Calculations on Ba₂CuO₂I [P2₁/m] with DFT-r2SCAN yield a K0 of 31 GPa. With DFT-r2SCAN, we obtain for Tm₂Ti₂O₇ [Fd-3m] a K0 of 212 GPa. With DFT-r2SCAN, we obtain for 1T-PtS₂ a K0 of 34 GPa. With DFT-r2SCAN, we obtain for defect chalcopyrite ZnAl₂Se₄ a K0 of 45 GPa. In experiments on it, the bulk modulus is 43.7 GPa (defect chalcopyrite, second-order Birch-Murnaghan fit, high-pressure X-ray diffraction). With r²SCAN+rVV10, we obtain for HfRh₄In₃ [I4/mmm] a K0 of 186 GPa. Calculations on O'3-NaNiO₂ [C2/m] with r²SCAN+U yield a K0 of 126 GPa. Experimentally, NaNiO2 (C2/m) has a bulk modulus of 119.6 GPa (monoclinic Jahn-Teller distorted layered, 290 K, high-pressure neutron powder diffraction). Calculations on Ca₃Ga₄O₉ [Cmm2] with DFT-r2SCAN yield a K0 of 104 GPa. Calculations on Bi₃TeS₆ [P2₁/m] with DFT (LDA) yield a K0 of 39 GPa. With DFT-r2SCAN, we obtain for Zr4RuPd [P4/mmm] a K0 of 136 GPa. Calculations on FePd₁₅Se₃₂ [P-1] with DFT-r2SCAN yield a K0 of 54 GPa. With DFT-r2SCAN, we obtain for ZnOsO4 [Cmmm] a K0 of 185 GPa. With DFT-r2SCAN, we obtain for Ni₄Cu₅ [I4/mmm] a K0 of 184 GPa.